Hf₃Ge₂ (P4/mbm), -1.2% equibiaxial strain in (001) by HSEsol+SOC => calculated bandgap energy 0.00 eV [observed: unstrained Hf3Ge2 (P4/mbm): band gap = 0 eV (metallic, no gap)]
Al₅IrTa₂ (C2/m) by HSE03 => calculated bandgap energy 0.00 eV
Cd₃LiKO₄ (Cm), at the lattice parameters of KLiZn₃O₄ by hybrid DFT (HSE06) => calculated bandgap energy 2.18 eV
TaW₅ (P4/mmm), +2% equibiaxial strain in (001) by hybrid DFT (HSE06) => calculated bandgap energy 0.00 eV
Sc3PO2 (C2/c) by DFT (r2SCAN) => calculated bandgap energy 0.00 eV
In₃Ru (P4₂/mnm), +1% equibiaxial strain in (110) by DFT (r2SCAN) => calculated bandgap energy 0.38 eV
F (R-3m), at 2 GPa by DD-RSH-CAM => calculated bandgap energy 12.98 eV
CO2 (Cmce), at 4 GPa by SCAN0 => calculated bandgap energy 9.65 eV
C7H10O5 (P21) by DD-RSH-CAM => calculated bandgap energy 9.72 eV
OsLaRa₂O₆ (Fm3̄m), +1% equibiaxial strain in (001) by DFT (r2SCAN) => calculated bandgap energy 0.72 eV
C₁₂H₁₀Cl₂ZnN₂O₄ (P1̄) by vdW-DF-C09 => calculated bandgap energy 2.23 eV
AgCu₃Pt₄Sb₈ (P3̄m1) by DFT (r2SCAN) => calculated bandgap energy 0.00 eV
AgRb₂F₅ (P4/mmm), uniaxial strain ε = -1.5% along [100] by DFT (r2SCAN) => calculated bandgap energy 0.00 eV
Al₄In₂As₃P₃ (P3m1) by revPBE0 => calculated bandgap energy 2.23 eV
Ga₂Ir₃Fe (P4/mmm), +2% equibiaxial strain in (110) by DFT (PBEsol) => calculated bandgap energy 0.00 eV
Ta₂Sn₂PtS₁₀ (P3̄m1) by GAM => calculated bandgap energy 0.00 eV
Ba3V2O8 (R-3m), -0.5% uniaxial strain along [1-100] by DFT (r2SCAN) => calculated bandgap energy 4.14 eV [observed: unstrained Ba3V2O8 (R-3m): optical gap = 3.57 eV (powder, diffuse reflectance edge)]
LaTaO₄ (lanthanum tantalate) (I4₁/a) by optB88-vdW => calculated bandgap energy 4.57 eV
Sc₄Sb₃Se (Cmmm) by hybrid DFT (HSE06) => calculated bandgap energy 0.00 eV
ordered TiP₀.₅Sb₀.₅ (P6₃/mmc), uniaxial strain ε = +1% along [112̄0] by LDA+SOC => calculated bandgap energy 0.00 eV
Ni₇LuCa₂P₃ (I4̄m2), at the lattice parameters of Ca₂LuPt₇P₃ by hybrid DFT (HSE06) => calculated bandgap energy 0.00 eV
Ni₃PdFeRe₃ (P4mm) by DFT (PBEsol) => calculated bandgap energy 0.00 eV
distorted-rutile niobium dioxide (I4₁/a) by DFT (r2SCAN) => calculated bandgap energy 0.71 eV [observed: band gap = 0.88 eV]
ordered Al₀.₅In₀.₅SiTe₃ (P312) by LMBJ => calculated bandgap energy 1.04 eV
GeC (germanium carbide) (P2₁/m), under 2.5 GPa pressure by TM => calculated bandgap energy 0.00 eV
WNb₃ZrN₅ (Imm2) by DFT (r2SCAN) => calculated bandgap energy 0.00 eV
ZrNiSi (P-62m), on the lattice of ZrRuSi by hybrid DFT (HSE06) => calculated bandgap energy 0.00 eV
Ni4IrPdGe2 (P-4m2) by HSE03 => calculated bandgap energy 0.00 eV
C₁₀H₂₄Cu₂N₄O₈ (P1̄), under 1 GPa pressure by HSE06+D3(BJ) (remark: not the ground state) => calculated bandgap energy 3.34 eV
C₆H₁₆ClN (P31c) by CAM-B3LYP => calculated bandgap energy 10.11 eV
InCdZn₂Ca₂Ba (R3m) by SG4 => calculated bandgap energy 0.00 eV
ordered CsPbI₀.₇₅Cl₂.₂₅ (Pm), under biaxial strain of +3% in the (100) plane, other dimensions fixed by M05-2X => calculated bandgap energy 5.89 eV